We ran DFT-LDA on orthorhombic Ti2ZrBa3O9 (space group Amm2) (+2% equibiaxial strain in (001)) and found that its electron band mass is 0.98 m0.
We ran SevenNet-0+D3(BJ) (machine-learned potential) on wurtzite GaP (space group P63mc) (uniaxially strained by +0.5% along [11-20]) and found that its cell volume per atom is 20 Å^3/atom. In experiments on unstrained GaP (F-43m), the volume is 20.24 Å³/atom (diffraction).
We ran DFT-LDA on tetragonal Ni5Pt2Fe (space group P4/mmm) (+0.75% equibiaxial strain in (001)) and found that its DOS within ~0.2 eV of EF is 1.340 states/eV per atom, its spin polarization around the Fermi energy is -52.33 % and its highest spin magnetic moment among all atomic sites is 2.882 μB.
When smithsonite (ZnCO3) (space group R-3c) is calculated with DFT (PBE), the calculated bandgap is 3.6 eV.
When cubic WO3 (uniaxially strained by -1% along [001]) is calculated with DFT (PBEsol), the cell volume per atom is 14 Å^3/atom. Experimentally, unstrained WO3 (P21/c) has a volume of 13.22 Å³/atom (diffraction).
When monoclinic Hf2SiGe (space group C2/m) is calculated with r2SCAN meta-GGA, the cell volume per atom is 18 Å^3/atom.
We ran DFT (PBEsol) on a sheet of NbWSe4 and found that its DOS within ~0.2 eV of EF is 0.530 states/eV per atom.
We ran PBEsol+D3 on monoclinic RbSO2F (space group P21/m) and found that its cell volume per atom is 18 Å^3/atom. Measurements on RbSO2F (P21/m) find a volume of 19.16 Å³/atom (diffraction).
When Sr3P2As4I4 (space group P3m1) is calculated with PET-OMAD-S (machine-learned potential) (remark: doubtful: it relaxed to a cell whose proportions differ from the given one's by over 8%; without LO-TO splitting), the highest phonon wavenumber at q = 0 (without LO–TO splitting) is 375 cm⁻¹.
We ran DFT-LDA on monoclinic MoW2NbS5Te3 (space group Pm) (-3% equibiaxial strain in (001)) and found that its cell volume per atom is 19 Å^3/atom.
We ran DFT (PBE) on TiTaWAl9 (space group Fmm2) and found that its density is 5.818 g/cm^3, its average nearest-neighbour interatomic distance is 2.696 Å, its a is 5.420 Å, its length of lattice vector b is 8.493 Å, its lattice parameter c is 16.26 Å and its ⟨dNN⟩ (W site, 12-fold coordination) is 2.810 Å.
When Ta4Ru2N3 (space group C2/m) is calculated with DFT (PBEsol), the density is 14.30 g/cm^3, the average nearest-neighbour interatomic distance is 2.098 Å, the a is 5.149 Å, the length of lattice vector b is 9.099 Å, the lattice parameter c is 4.800 Å and the conventional-cell β is 90.40 °.
When orthorhombic Zr2TiS6 (space group Immm) is calculated with DFT (PBE), the DOS within ~0.2 eV of EF is 0.433 states/eV per atom, the spin polarization around the Fermi energy is 53.87 % and the highest spin magnetic moment among all atomic sites is 0.201 μB.
When tetragonal GaNa2 (space group I4/mcm) is calculated with DFT (PBE), the cell volume per atom is 28 Å^3/atom.
When Hf5Al2C3 (space group R-3m) is calculated with SCAN (remark: doubtful: it includes the strain energy of another functional's geometry), the enthalpy of formation is -0.9 eV atom⁻¹.
When a sheet of ZrSeTe (uniaxially strained in-plane by -1%, normal to a shortest lattice vector) is calculated with PET-MAD-S 1.6 (machine-learned potential), the E_strain is 0.764 meV/atom and the σ2D (uniaxial, tensile positive) is -0.567 N/m.
We ran PET-OMat-S (machine-learned potential) on a sheet of TaS2 (+3% in-plane biaxial strain) (remark: without LO-TO splitting) and found that its highest phonon wavenumber at q = 0 (without LO–TO splitting) is 333 cm⁻¹.
We ran r2SCAN meta-GGA on tetragonal InKF4 (space group I-4m2) (remark: doubtful) and found that its hole effective mass (harmonic mean over directions) is 4.493 m0.
When rhombohedral Co9MoTa2 (space group R3m) (+1.6% equibiaxial strain in (0001)) is calculated with MACE-MPA-0 (machine-learned potential), the E_strain is 8.618 meV/atom and the direction-averaged in-plane stress σip (positive for tension) is 6.994 GPa.
When a sheet of MgAl2H8 (+0.5% biaxial strain in its plane) is calculated with LAK, the ionization potential (IP) is 8.2 eV.
We ran PBEsol+U+D3 on monoclinic CuSO3 (space group P21/m) (keeping the AgSO3 lattice) and found that its calculated bandgap is 0.7 eV.
When TiSiCSn (space group R3m) is calculated with r²SCAN+rVV10, the DOS within ~0.2 eV of EF is 0.469 states/eV per atom, the spin polarization around the Fermi energy is 3.82 % and the highest spin magnetic moment among all atomic sites is 0.575 μB.
When Hf2S2SeTe (space group P3m1) is calculated with DFT (PBE) (remark: doubtful: it includes the strain energy of another functional's geometry), the enthalpy of formation is -1.2 eV atom⁻¹.
We ran BLYP on tetragonal Sc2YN3 (space group P4/mmm) and found that its cell volume per atom is 13 Å^3/atom.
We ran DFT (PBEsol) on cubic RuVSi (space group F-43m) and found that its density is 6.573 g/cm^3, its average nearest-neighbour interatomic distance is 2.454 Å, its a is 5.667 Å and its ⟨dNN⟩ (Ru site, 8-fold coordination) is 2.454 Å.
We ran GW (G0W0@PBE) on tetragonal PbTiO3 (space group P4mm) (-0.75% biaxial strain in the (100) plane) and found that its calculated bandgap is 3.4 eV.
We ran DFT (PBEsol) on Li2AlPTe (space group P4/mmm) and found that its enthalpy of formation is -0.5 eV atom⁻¹.
When orthorhombic ZrSi (space group Cmmm) is calculated with DFT (PBE), the cell volume per atom is 18 Å^3/atom. As measured, ZrSi (Cmcm) has a volume of 17.49 Å³/atom (diffraction).
When rhombohedral InYO3 (space group R32) is calculated with DFT (PBE), the enthalpy of formation is -2.5 eV atom⁻¹.
When trigonal InAsO4 (space group P3121) (+2.4% equibiaxial strain in (0001)) is calculated with HSE06@PBE, the calculated direct gap Eg,dir is 4.285 eV.
We ran PET-OMAD-S+D3(BJ) (machine-learned potential) on trigonal Bi6TeSe5 (space group P3m1) (-1.5% equibiaxial strain in (0001)) and found that its E_strain is 1.820 meV/atom and its direction-averaged in-plane stress σip (positive for tension) is -0.714 GPa.
When tetragonal Mg4STe3 (space group P-4m2) (+0.75% equibiaxial strain in (001)) is calculated with DFT (PBEsol), the cell volume per atom is 30 Å^3/atom.